{"formula": "(112)-oriented La8Pd9Se12 surface", "sg": "I-42d", "xc": "r2SCAN meta-GGA", "surface energy [J m-2]": 0.70}
{"formula": "Ni18ThO20", "sg": "P4/nmm", "xc": "r2SCAN+U", "V/N [Å³ per atom]": 9.6}
{"formula": "Cs2Ga2O(BO3)2", "sg": "P321", "xc": "r2SCAN meta-GGA", "shear modulus G [GPa]": 22, "tensile modulus [GPa]": 58}
{"formula": "(11-20)-oriented Li2CrO4 surface", "sg": "R-3", "case": "spin-restricted", "xc": "r2SCAN meta-GGA", "surface energy [J m-2]": 0.44}
{"formula": "(2-10)-oriented Ca2Ti5O9 surface", "sg": "P1", "case": "on: cation", "xc": "r2SCAN+U", "cation-site CO adsorption energy [eV]": -2.11}
{"formula": "Tl4Pa5O15", "sg": "P4/mmm", "xc": "r2SCAN meta-GGA", "bulk modulus [GPa]": 141}
{"formula": "KInGe4Se8S2", "sg": "I-4", "xc": "r2SCAN+rVV10", "V/N [Å³ per atom]": 34.9}
{"formula": "CaGeN2", "sg": "I-42d", "xc": "a fit to the RPA's screening (on r2SCAN's bands)", "range-separation parameter [Å⁻¹]": 1.40}
{"formula": "CaAl4SiN6", "sg": "P2_1", "xc": "TASK", "calculated TASK band gap indirectness (E_dir − E_g) [eV]": 0.28}
{"formula": "Mg10Zn10W6ON24Te", "sg": "P3", "xc": "r2SCAN meta-GGA", "total magnetic moment per atom [μB/atom]": 0.00}
{"formula": "LaInN2", "sg": "Pna2_1", "xc": "HSEsol", "total magnetic moment per atom [μB/atom]": 0.00}
{"formula": "half-Heusler YAuSn", "sg": "F-43m", "xc": "HSE06 hybrid DFT", "calculated bandgap energy [eV]": 0.19}
{"formula": "Ba13Ta16O48", "sg": "Fm-3m", "xc": "r2SCAN meta-GGA", "bulk modulus [GPa]": 201}
{"formula": "chalcopyrite AgAlTe2", "observed": "volume = 29.31 Å³/atom (diffraction)", "xc": "r2SCAN+rVV10", "V/N [Å³ per atom]": 30.2}
{"formula": "Au2Al3Ge", "sg": "Pn-3m", "xc": "r2SCAN meta-GGA", "formation energy from the elements [eV per atom]": -0.29}
{"formula": "Ni31MnO32", "sg": "Immm", "xc": "r2SCAN+U", "calculated bandgap energy [eV]": 2.61}
{"formula": "(120)-oriented Ti3TaO3N surface", "sg": "Amm2", "xc": "r2SCAN meta-GGA", "surface energy [J m-2]": 2.13}
{"formula": "W4Ni2Rh3Ir7", "sg": "Pm", "xc": "r2SCAN meta-GGA", "shear modulus G [GPa]": 158, "tensile modulus [GPa]": 410}
{"formula": "BiIrSe", "sg": "P213", "xc": "r2SCAN+rVV10", "shear modulus G [GPa]": 78, "tensile modulus [GPa]": 197}
{"formula": "Zr36Au17C18S", "sg": "P-6m2", "xc": "r2SCAN meta-GGA", "remark": "the magnetic order is undecided", "maximum local magnetic moment [μ_B]": 0.01, "magnetisation μ_0M [T]": 0.01, "magnitude of the spin polarization at the Fermi level [%]": 0.00}
{"formula": "Rb2HfSi3O9", "sg": "P63/m", "case": "(10-10) surface", "xc": "r2SCAN meta-GGA", "E_vac − E_VBM [eV]": 6.27}
{"formula": "MnFeCo2", "sg": "P4/mmm", "xc": "r2SCAN meta-GGA", "density [g cm⁻³]": 8.22, "formation energy ΔE_cp relative to the most competing phases [meV atom⁻¹]": 19, "DOS(E_F) [per eV per atom]": 0.47}
{"formula": "CrCoB", "sg": "Pnma", "xc": "DFT (PBEsol)", "calculated bandgap energy [eV]": 0.00}
{"formula": "CdIn2GeN4", "sg": "Pmn2_1", "xc": "HSE06 hybrid DFT", "calculated bandgap energy [eV]": 1.40}